DFT results

- Co3Cu4Al [P3m1]: DFT (PBE) average DOS within approximately ±0.2 eV of the Fermi level 0.573 states/eV per atom, spin polarisation near the Fermi level -42.94 %, maximum atom-resolved spin moment 1.663 μ_B
- BaCr2V2O8 [P1]: PBE+U calculated E_CBM − E_VBM over the mesh k-points only (may exceed the true Eg, taken as 0 if below 0.1 eV) 1.30 eV
- SnWO5 [Pmn2_1, orthorhombic], +0.8% uniaxial strain along [001]: PET-OMAD-S (machine-learned potential) strain energy per atom 0.398 meV/atom, σ_uniaxial (tensile > 0) 1.116 GPa
- NiCu3 [R-3m, rhombohedral]: DFT (PBEsol) (remark: doubtful) average electron speed at the Fermi level 5.488 10⁵ m/s
- BaSnS2 [P2_1/c, monoclinic], +1% uniaxial strain along [010]: DFT (PBEsol) average volume per atom 28.3 A^3/atom; vs experiment: unstrained BaSnS2 (P21/c): volume = 28.57 Å³/atom (diffraction)
- TaVSn2S6TeSe [P3m1], +2.4% biaxial strain in the (0001) plane: HSEsol calculated E_gap 0.00 eV
- willemite-II silicon nitride [I-43d, cubic]: PBE0@PBE calculated E_gap 6.24 eV; vs experiment: Si3N4 (amorphous): band gap = 5.0 eV (stoichiometric)
- RhCu3 [Cmme, orthorhombic], at 6 GPa: PET-OMat-S (machine-learned potential) average volume per atom 12.3 A^3/atom